DFT results

Formula & Symmetry & System & Method & Result & measured \\
\hline
K3LiMgMn2Zn7InP9 & Cm & - & r2SCAN meta-GGA & enthalpy of formation -0.51 eV per atom & - \\
CsMg(BF4)3 & R3c & - & HSE06 hybrid DFT & calculated direct gap E_g^dir 10.27 eV & - \\
indium molybdenum oxide In2Mo2O9 & Pnma & - & the learned potential PET-MAD, at its own relaxed structure and not DFT's & mean atomic volume of the MLFF-optimized structure 17.42 Å³ per atom; formation energy from a machine learning potential at its own optimized geometries -1.939 eV per atom; formation energy with respect to competing phases, with relaxations and energies from the same ML interatomic potential 70 meV/atom & - \\
chalcopyrite BeSiN2 & I-42d & - & r2SCAN meta-GGA & mean atomic volume 8.3 Å³ per atom & BeSiN2 (Pna21): volume 8.36 Å³/atom (diffraction) \\
YbYI5 & P-3 & - & r2SCAN+rVV10 & mean atomic volume 40.9 Å³ per atom & - \\
chromium cobalt silicide CrCoSi & Pnma & - & r2SCAN meta-GGA & mean atomic volume 12.0 Å³ per atom & - \\
Ge2SiP4 & P-3m1 & - & r2SCAN+rVV10 & calculated band gap 0.00 eV & - \\
chromium tin sulfide Cr2Sn2S5 & Pbcm & - & r2SCAN+rVV10 & net spin moment 0.00 Bohr magnetons per atom & - \\
strontium tungsten telluride Sr3WTe5 & I-4 & - & r2SCAN meta-GGA & mean atomic volume 38.1 Å³ per atom & - \\
chromium nickel carbide CrNiC & P2_1/m & - & r2SCAN meta-GGA & highest magnetic moment on any atom 1.42 μB; spontaneous magnetization 0.00 T; unsigned degree of spin polarisation at E_F 0.00 %; energetic preference for ferromagnetism over the lowest-lying alternative ordering -43 meV per magnetic atom & - \\
sodium magnesium hafnium nitride NaMgHf3N5 & Cm & - & r2SCAN meta-GGA & calculated band gap 1.32 eV & - \\
cobalt copper phosphide Co6CuP4 & P-6m2 & - & r2SCAN meta-GGA & ρ_calc 7.52 g cm⁻³; energy above the convex hull of competing phases 19 meV/atom; E_coh per atom 4.58 eV per atom; electronic density of states at the Fermi level N(E_F) 0.22 per eV per atom & - \\
thallium gallium antimonide Tl3GaSb4 & Cm & - & r2SCAN+rVV10 & incompressibility 28 GPa & - \\
molybdenum cobalt phosphide Mo3CoP4 & P6_3/mmc & compare: mixture & BEEF-vdW against the same mixture relaxed again & BEEF-vdW energy relative to the mixture of competing phases 1 meV/atom & - \\
bismuth copper nickel oxide BiCuNi2O6 & Cmmm & - & HSE06+D3 & highest magnetic moment on any atom 1.68 μB; spontaneous magnetization 0.00 T; energetic preference for ferromagnetism over the lowest-lying alternative ordering -18 meV per magnetic atom & - \\
copper magnesium nickel oxide CuMg2NiO4 & Imma & - & r2SCAN+U & incompressibility 171 GPa & - \\
hafnium manganese zinc carbide Hf2Mn4Zn3C3 & Cmcm & - & r2SCAN meta-GGA & enthalpy of formation -0.35 eV per atom & - \\
LaNiRhAl5 & Imm2 & - & r2SCAN meta-GGA & incompressibility 100 GPa & - \\
LiRh2Ga intermetallic & Fm-3m & - & DFT (PBEsol) & shear modulus 74 GPa; Young modulus 193 GPa & - \\
CrP2N5 & Imm2 & - & r2SCAN+rVV10 & mean atomic volume 10.3 Å³ per atom & - \\
zinc gallium oxide ZnGa2O2 & P2_1/c & - & r2SCAN meta-GGA & energy above the convex hull of competing phases 34 meV/atom & - \\
hollandite KRu4O8(110) & - & - & r2SCAN meta-GGA & work function Φ 3.60 eV & - \\
FeB-type TiSi & - & - & r2SCAN meta-GGA & shear modulus 106 GPa; Young modulus 259 GPa & Young's modulus 214.84 GPa \\
Fe7Ga4Al4 intermetallic & P-43m & - & DFT (PBEsol) & enthalpy of formation -0.21 eV per atom & - \\